Calculated properties

Crystal  Symmetry  Functional  Result  experimental value
Zr₂CSb  P6₃/mmc, No. 194  PBEsol + spin-orbit coupling  plasma frequency 5.0 eV; root-mean-square Fermi velocity 0.57 ×10⁶ m/s; electron–phonon coupling-weighted log-average phonon energy ħω_log 17 meV; λ-weighted rms phonon frequency √⟨ω²⟩ 28 meV; product λ⟨ω²⟩ of electron-phonon coupling strength and mean-square phonon energy 390 meV²; median phonon energy weighted by α²F(ω)/ω 17 meV  -
Ga₂Rh₃Ba  P6/mmm, No. 191  r2SCAN  plasma frequency 5.2 eV; root-mean-square Fermi velocity 0.70 ×10⁶ m/s; total DOS at the Fermi level (both spins) 0.39 per eV per atom; dimensionless electron–phonon coupling (EPC) strength λ 0.36; electron-phonon coupling parameter for transport 0.31; median phonon energy weighted by α_tr²F(ω)/ω 11 meV  -
Ir₃YB₂  P6/mmm, No. 191  r2SCAN  plasma frequency 4.4 eV; root-mean-square Fermi velocity 0.57 ×10⁶ m/s; total DOS at the Fermi level (both spins) 0.30 per eV per atom; dimensionless electron–phonon coupling (EPC) strength λ 0.98; electron-phonon coupling parameter for transport 1.09; median phonon energy weighted by α_tr²F(ω)/ω 7.4 meV  -
AlHf₂  I4/mcm, No. 140  PBEsol + spin-orbit coupling  plasma frequency 3.5 eV; root-mean-square Fermi velocity 0.32 ×10⁶ m/s; total DOS at the Fermi level (both spins) 0.91 per eV per atom; dimensionless electron–phonon coupling (EPC) strength λ 0.55; electron-phonon coupling parameter for transport 0.58; median phonon energy weighted by α_tr²F(ω)/ω 10 meV  -
Zn₃Nd  Pnma, No. 62  r2SCAN  plasma frequency 3.3 eV; root-mean-square Fermi velocity 0.38 ×10⁶ m/s; electron–phonon coupling-weighted log-average phonon energy ħω_log 10 meV; λ-weighted rms phonon frequency √⟨ω²⟩ 12 meV; product λ⟨ω²⟩ of electron-phonon coupling strength and mean-square phonon energy 98 meV²; median phonon energy weighted by α²F(ω)/ω 9.9 meV  -
TiTaN  P3m1  r2SCAN  plasma frequency 3.4 eV; root-mean-square Fermi velocity 0.47 ×10⁶ m/s; total DOS at the Fermi level (both spins) 0.25 per eV per atom; dimensionless electron–phonon coupling (EPC) strength λ 0.21; electron-phonon coupling parameter for transport 0.22; median phonon energy weighted by α_tr²F(ω)/ω 29 meV  -
cubic Laves phase Pd₂Sr  -  r2SCAN  plasma frequency 2.9 eV; root-mean-square Fermi velocity 0.47 ×10⁶ m/s; total DOS at the Fermi level (both spins) 0.29 per eV per atom; dimensionless electron–phonon coupling (EPC) strength λ 0.14; electron-phonon coupling parameter for transport 0.13; median phonon energy weighted by α_tr²F(ω)/ω 11 meV  -
WNbTa₄  P4/mmm, No. 123  r2SCAN  plasma frequency 7.2 eV; root-mean-square Fermi velocity 0.58 ×10⁶ m/s; total DOS at the Fermi level (both spins) 1.04 per eV per atom; dimensionless electron–phonon coupling (EPC) strength λ 0.78; electron-phonon coupling parameter for transport 0.72; median phonon energy weighted by α_tr²F(ω)/ω 15 meV  -
YZnSn2  P4/nmm  PBEsol + spin-orbit coupling  ω_p (E ∥ a) 5.3 eV; c-axis plasma frequency 4.0 eV  -
In3Se4  R-3m  r2SCAN  plasma frequency 3.3 eV; root-mean-square Fermi velocity 0.89 ×10⁶ m/s; total DOS at the Fermi level (both spins) 0.14 per eV per atom; dimensionless electron–phonon coupling (EPC) strength λ 0.72; electron-phonon coupling parameter for transport 0.96; median phonon energy weighted by α_tr²F(ω)/ω 6.2 meV  -
Cu₂NiCa  R-3m, No. 166  r2SCAN  plasma frequency 4.0 eV; root-mean-square Fermi velocity 0.48 ×10⁶ m/s; total DOS at the Fermi level (both spins) 0.41 per eV per atom; dimensionless electron–phonon coupling (EPC) strength λ 0.21; electron-phonon coupling parameter for transport 0.22; median phonon energy weighted by α_tr²F(ω)/ω 15 meV  -
Co₅Ge  Cmmm, No. 65  PBEsol  majority-spin plasma energy 3.5 eV; Fermi-level DOS of majority-spin electrons 0.28 per eV per atom; EPC constant λ (majority spin) 0.16; transport e-ph coupling strength of majority-spin electrons 0.18; ω_p for minority-spin electrons 2.5 eV; N(E_F) for minority spin 0.88 per eV per atom  -
NiYGe₂  Cmcm, No. 63  r2SCAN  plasma frequency 4.6 eV; root-mean-square Fermi velocity 0.58 ×10⁶ m/s; electron–phonon coupling-weighted log-average phonon energy ħω_log 14 meV; λ-weighted rms phonon frequency √⟨ω²⟩ 17 meV; product λ⟨ω²⟩ of electron-phonon coupling strength and mean-square phonon energy 150 meV²; median phonon energy weighted by α²F(ω)/ω 14 meV  -
Ir3Ge7-type Mo₃Sb₇  -  r2SCAN  plasma frequency 2.4 eV; root-mean-square Fermi velocity 0.24 ×10⁶ m/s; total DOS at the Fermi level (both spins) 0.86 per eV per atom; dimensionless electron–phonon coupling (EPC) strength λ 1.24; electron-phonon coupling parameter for transport 1.23; median phonon energy weighted by α_tr²F(ω)/ω 12 meV  electron–phonon coupling constant = 0.57 (polycrystal, by McMillan's formula, McMillan equation)
Pd₅YAs  P4/mmm, No. 123  r2SCAN  plasma frequency 3.2 eV; root-mean-square Fermi velocity 0.48 ×10⁶ m/s; electron–phonon coupling-weighted log-average phonon energy ħω_log 13 meV; λ-weighted rms phonon frequency √⟨ω²⟩ 16 meV; product λ⟨ω²⟩ of electron-phonon coupling strength and mean-square phonon energy 57 meV²; median phonon energy weighted by α²F(ω)/ω 14 meV  -
AlGa₂Ta  I-4m2, No. 119  r2SCAN  plasma frequency 2.2 eV; root-mean-square Fermi velocity 0.41 ×10⁶ m/s; electron–phonon coupling-weighted log-average phonon energy ħω_log 20 meV; λ-weighted rms phonon frequency √⟨ω²⟩ 25 meV; product λ⟨ω²⟩ of electron-phonon coupling strength and mean-square phonon energy 75 meV²; median phonon energy weighted by α²F(ω)/ω 21 meV  -